DFT results

SrNp2F11 (Ibam) | r²SCAN+U | volume: 18.1 Å³ per atom
Cr₂IrMnO₈ (Cmmm, orthorhombic) | r²SCAN+U | volume: 9.8 Å³ per atom
TiFe2Pt9 (P4/mmm) | r2SCAN | volume: 14.8 Å³ per atom
Ag₂Sr₃Zn₂ (C2/m, monoclinic) | r2SCAN | volume: 29.3 Å³ per atom
CaMg6Ni6 (Immm) | r2SCAN | volume: 15.4 Å³ per atom
Ag₂InY₃ (P4/mmm, tetragonal) | r2SCAN | volume: 24.8 Å³ per atom
AsLa₄PTe₂ (P2/m, monoclinic) | r²SCAN+rVV10 | volume: 31.0 Å³ per atom
Al₂HfSc₄ (R-3m, rhombohedral) | r2SCAN | volume: 21.4 Å³ per atom
Al₃Hf₂Ir₂NiTi (Amm2, orthorhombic) | r2SCAN | volume: 15.9 Å³ per atom
V2Ni8Rh (C2/m) | r2SCAN | volume: 11.1 Å³ per atom
CuCoF5 (Immm) | r²SCAN+U | volume: 12.8 Å³ per atom
Ce₂Rb₃Te₆Y (C2/m, monoclinic) | r²SCAN+rVV10 | volume: 38.8 Å³ per atom
Cu₄PaPd (F-43m, cubic) | r2SCAN | volume: 14.4 Å³ per atom
AcHI (R-3m) | r²SCAN+rVV10 | volume: 29.9 Å³ per atom
Gd₂Sb₄Zn (P-4m2, tetragonal) | r²SCAN+rVV10 | volume: 26.2 Å³ per atom
NaPb (I4₁/acd, tetragonal) | r2SCAN | volume: 31.3 Å³ per atom [experiment: volume 31.04 Å³/atom (diffraction)]
CoPtTaO6 (P42nm) | r²SCAN+U | volume: 10.5 Å³ per atom
AgGe₂S₁₄Y₆ (P1, triclinic) | r2SCAN | volume: 21.2 Å³ per atom
Na2LiTaSe4 (P-42m) | r²SCAN+rVV10 | volume: 38.6 Å³ per atom
B₂CsF₈ (C2/m, monoclinic) | r2SCAN | volume: 16.4 Å³ per atom
BF3 (P21/c) | r²SCAN+rVV10 | volume: 12.5 Å³ per atom [experiment: BF3 (P-1): volume 14.54 Å³/atom (diffraction)]
KAl3Ge2O9 (P63/mmc) | r2SCAN | volume: 12.5 Å³ per atom
Ca₂Cr₅La₈O₃₀Ti₅ (P-1, triclinic) | r²SCAN+U | volume: 11.9 Å³ per atom
CaLaRh₄ (F-43m, cubic) | r2SCAN | volume: 18.2 Å³ per atom